compound  space group  case  functional  remark  result  experiment
C26H10N4Se4  P-1  -  HISS+SOC  -  computed smallest direct gap 0.959 eV  -
Zr4GeCdC2  P-6m2  -  r2SCAN  -  reflectance at 589 nm 53.22 %; refractive index at 589 nm 2.637; extinction coefficient at 589 nm 3.053; refractive index at 193 nm 1.970; extinction coefficient at 193 nm 2.178  -
carbon dioxide  Pbcn  -  LDA  doubtful: it includes the strain energy of another functional's geometry  formation energy -1.4 eV per atom  -
α-PbO2  Pbcn  -0.8% uniaxial strain along [100]  r2SCAN  -  energy relative to the unstrained cell 0.245 meV/atom; uniaxial stress, positive in tension -0.681 GPa  -
ordered Mg0.4Hg0.6Te  I-4m2  -  PET-OMat-S+D3(BJ) (machine-learned potential)  -  lowest optical phonon at the zone centre (negative if imaginary) 18.57 cm⁻¹  -
C8H14O6S2  P-1  -  HSE06+D3  -  computed smallest direct gap 6.191 eV  -
chalcopyrite CuGaS2  I-42d  -1.2% biaxial strain in the (110) plane  PBEsol  -  computed band gap 0.9 eV  unstrained CuGaS2 (chalcopyrite, I-42d): band gap 2.43 eV
PdTeO3  P2_1/m  -  HSE06  -  computed band gap 2.0 eV  -
Ta2VO6  P42/mnm  -  MVS  not the ground state  magnetic moment 0.3 μB per atom  -
Hf2NbSe3Te3  P3m1  +2% biaxial strain in (0001), no Poisson relaxation  r2SCAN+rVV10  -  density of states within about 0.2 eV of the Fermi level 0.428 states/eV per atom; mean in-plane stress, positive in tension 2.148 GPa  -
MnIrO4  P21  -  LDA  -  density of states within about 0.4 eV of the Fermi level 0.547 states/eV per atom; spin polarisation near the Fermi level 19.34 %; largest spin moment on one atom 2.626 μB  -
β-molybdenum digermanide  I4/mmm  (100) plane strained biaxially by -2.4%  HSE06  -  density of states within about 0.2 eV of the Fermi level 0.054 states/eV per atom  -
La2Rh2SiGeN2  Imma  pressurized to 7.5 GPa  r2SCAN  -  lattice constant a 5.564 Å; lattice constant b 5.576 Å; lattice constant c 16.63 Å; density 7.884 g/cm³; mean distance to the nearest neighbour 2.080 Å; shortest distance from Si to its first shell of neighbours 1.751 Å  -
Tl3PoF  Pm-3m  -  PBEsol  -  bulk modulus 33 GPa  -
La2NiO4 (lanthanum nickel oxide)  I4/mmm  -  LDA+U  not the ground state  largest spin moment on one atom 1.772 μB  La2NiO4 (P42/ncm): ordered moment 1.7 μB (for Ni, roughly)
Ba2PbMoO6  I4/m  -  optB88-vdW  -  computed band gap 1.4 eV  -